First-principles data

| formula | symmetry | system | method | remark | result | experiment |
|---|---|---|---|---|---|---|
| CaFe2O4-type Al<sub>2</sub>MgO<sub>4</sub> | - | - | DFT-r2SCAN | - | volume 8.5 Å³/atom | Al2MgO4 (Fd-3m): volume 9.45 Å³/atom (diffraction) |
| Cu<sub>3</sub>Cs<sub>2</sub>O<sub>4</sub> | C2/m | (100)-oriented surface | r2SCAN+U+rVV10 | - | work function 1.36 eV | - |
| ordered Hg<sub>0.25</sub>Cd<sub>0.5</sub>Zn<sub>0.25</sub>O | Pmn2<sub>1</sub> | - | DFT-r2SCAN | - | bulk modulus 111 GPa | - |
| Al<sub>2</sub>S<sub>3</sub> | C2/m | (20-1)-oriented surface | DFT-r2SCAN | - | ionization energy 6.99 eV | - |
| CdAgPt<sub>2</sub> | R-3m | (10-17)-oriented surface | r2SCAN+rVV10 | - | surface energy 1.40 J/m2 | - |
| Zr<sub>2</sub>HfPS<sub>4</sub> | R-3m | - | DFT-r2SCAN | - | shear modulus 22 GPa; Young's modulus 54 GPa | - |
| CuAcAs<sub>2</sub> | P2<sub>1</sub>/m | (102)-oriented surface | r2SCAN+rVV10 | - | work function 3.66 eV | - |
| AgSn2Te3 | P4/mmm | (110) surface | DFT-r2SCAN | - | work function 4.69 eV | - |
| PtKAsS<sub>2</sub> | P2<sub>1</sub> | - | r2SCAN, over all directions | - | mean electron effective mass 0.91 m_e | - |
| Be<sub>2</sub>PN<sub>3</sub> | Cmc2<sub>1</sub> | - | DD-RSH-CAM | - | calculated band gap 7.32 eV | - |
| MoTi<sub>2</sub>Te<sub>2</sub>S<sub>4</sub> | P2<sub>1</sub>/m | - | r2SCAN+rVV10 | - | net magnetic moment 0.00 μB/atom | - |
| Na7GdBe8GaO4(AsO4)7 | C2 | (100) surface | DFT-r2SCAN | perhaps lowered by a distortion | surface energy 1.03 J/m2 | - |